With BLYP, we obtain for wurtzite gallium(III) nitride (remark: of the electrons alone, at long wavelengths) an index of refraction of 2.47 and a birefringence Δn of 0.0363. In experiments on GaN (P63mc), the refractive index is 2.4 (hexagonal).

With BLYP, we obtain for Heusler Co₂FeSi a ΔHf of -0.2 eV per atom. In the lab, Co2FeSi (Fm-3m) shows a formation enthalpy of -0.398 eV/atom (powder, 298 K, high-temperature direct synthesis calorimetry).

Calculations on CsYHgSe₃ (space group Cmcm) with HSE06, corrected for spin-orbit coupling yield a calculated direct band gap of 2.23 eV. Experiment gives it a band gap of 2.54 eV (single crystal, (001) face, single-crystal optical absorption).

Calculations on HfRh₃ (space group Pm3̄m) with DFT (PBE) yield a speed of sound for longitudinal waves of 5.32 km s⁻¹, a transverse acoustic velocity of 2.96 km s⁻¹ and a ΘD of 391 K. Experimentally, HfRh3 (Pm-3m) has a Debye temperature of 400 K (Cu3Au type, calorimetric, annealed 3 h at 1700 °C, low-temperature specific heat).

With r²SCAN+rVV10, corrected for spin-orbit coupling, we obtain for Nd₂Te₃ (neodymium sesquitelluride) (space group Pnma) a ΔHf of -1.7 eV per atom. When Nd2Te3 (phase not stated) is measured, the formation enthalpy is -190 kcal/mol (298 K).

Calculations on B1 calcia with r²SCANh yield a calculated E_gap of 5.1 eV. When it is measured, the band gap is 6.9 eV (rocksalt).

With vdW-DF-cx, we obtain for α-tricadmium diarsenide (space group I4₁/acd) a ΔHf of 0.0 eV per atom. Experiment gives it a formation enthalpy of -41.84 kJ/mol (tetragonal, 298 K).

Calculations on Cs2MgGe3Se8 (space group P212121) with rVV10 yield an a of 7.730 Å, a b of 12.544 Å and a unit-cell parameter c of 18.110 Å. In the lab, it shows a = 7.663, b = 12.724, c = 17.772 Å (293 K, diffraction, on the paper's own axes).

With DFT (PBEsol), we obtain for TmNi₂B₂C (thulium nickel borocarbide) (space group I4/mmm) an a of 3.453 Å and a unit-cell parameter c of 10.412 Å. In experiments on it, a = 3.487, c = 10.586 Å (295 K, neutron diffraction).

With rev-vdW-DF2, we obtain for Tl₂TeBr₆ (space group P4/mnc) a volume of 33 Å³ per atom. As measured, Tl2TeBr6 (P4/mnc) has a volume of 33.10 Å³/atom (diffraction).

Calculations on Cu2MgSiS4 (space group Pmn21) (on the r2SCAN structure) with r²SCANh yield a calculated E_gap of 3.0 eV. In the lab, it shows a band gap of 3.2 eV (orthorhombic).

Calculations on Gd₄GaSbS₉ (space group Aea2) (r2SCAN-optimized structure) with HISS yield a calculated E_gap of 3.5 eV. As measured, it has a band gap of 2.41 eV (orthorhombic).

Calculations on YGa (space group Cmcm) with PET-OMATPES (a learned potential that was trained on r²SCAN), at its own relaxed structure and not DFT's yield a volume of 24 Å³ per atom. Experiment gives YGa (Cmcm) a volume of 23.79 Å³/atom (diffraction).

Calculations on rocksalt barium monoxide (r2SCAN-optimized structure) with AFQMC yield a cohesive energy per atom of 5.12 eV per atom. In the lab, it shows a cohesive energy of 5.09 eV per atom.

Calculations on calcite-type ferric borate (r2SCAN+U relaxed structure) with PBE0 yield a calculated E_gap of 4.4 eV.

With LAK, we obtain for sphalerite (zinc(II) sulfide) a calculated direct band gap of 2.99 eV. Experimentally, it has a band gap of 3.8 eV (sphalerite, p-type).

With hybrid DFT (HSE06), we obtain for CeB₆ (cerium hexaboride) (space group Pm3̄m) a volume of 10 Å³ per atom. In the lab, it shows a volume of 10.16 Å³/atom (338 K, diffraction).

With MS2, we obtain for Ag7AsS6 (space group P213) a ΔHf of 0.0 eV per atom. Experiment gives it a formation enthalpy of -0.1495 eV/atom (powder, 298 K, EMF with solid electrolyte).

With PBE+D3, we obtain for Ba₂HgS₅ (space group Pnma) a volume of 27 Å³ per atom. Measurements on it find a volume of 27.67 Å³/atom (293 K, diffraction).

With optB86b-vdW, we obtain for GaNb₄S₈ (space group F4̄3m) a local spin moment on Nb of 0.00 μB.

Calculations on 2H-molybdenum(IV) selenide (space group P6₃/mmc) with r²SCANh yield a calculated direct band gap of 1.92 eV. Experiment gives MoSe2 (P63/mmc) a smallest direct gap of 1.54 eV (spectroscopic ellipsometry).

With RPBE, we obtain for ZnCo2O4 (space group Fd-3m) a volume of 10 Å³ per atom.

Calculations on Cr₃B₄ (space group Immm) with AM05 yield a volume of 8 Å³ per atom. Experimentally, it has a volume of 8.20 Å³/atom (diffraction).

Calculations on HgCl₂ (mercury dichloride) (space group Pnma) with BLYP (remark: it relaxed far from the starting structure) yield a volume of 64 Å³ per atom. Experiment gives it a volume of 27.37 Å³/atom (diffraction).

With r²SCAN+D3, we obtain for Bi2Mo3O12 (space group P21/c) (remark: D3 may have made this false; of the electrons alone, at long wavelengths) an index of refraction of 2.27 and a birefringence Δn of 0.151.

With DFT (PBEsol), we obtain for Magnéli phase tetratitanium heptaoxide a ΔHf of -3.1 eV per atom. In the lab, it shows a formation enthalpy of -3389.6 kJ/mol (298 K).

With DFT (PBE), we obtain for Rb₃Ti₃O(PO₄)₃(P₂O₇) (space group Pca2₁) a volume of 14 Å³ per atom.

With B3LYP, we obtain for rock-salt YbSe (space group Fm-3m) a calculated direct band gap of 2.05 eV.

Calculations on Na₂CdGe₂Se₆ (space group Cc) with r²SCAN+D4 yield a volume of 27 Å³ per atom. Experimentally, Na2CdGe2Se6 (Cc) has a volume of 27.11 Å³/atom (296 K, diffraction).

Calculations on B1 strontium sulphide (based on the r²SCAN-rVV10 crystal structure) with an optimally tuned hybrid with spin-orbit coupling yield a calculated direct band gap of 4.85 eV. As measured, it has a smallest direct gap of 4.83 eV (NaCl structure, 2 K, at X).

Calculations on calcite-type zinc(II) carbonate with hybrid DFT (HSE06) yield a G_iso of 54.8 GPa, an aggregate Young's modulus of 144 GPa, a Poisson's ratio (polycrystalline average) of 0.312, an elastic modulus C11 of 253 GPa, an elastic modulus C12 of 114 GPa and an elastic modulus C13 of 76.4 GPa.

With rVV10, we obtain for cubic cadmium(II) fluoride an a of 5.459 Å. Experimentally, it has a = 5.389 Å (fluorite).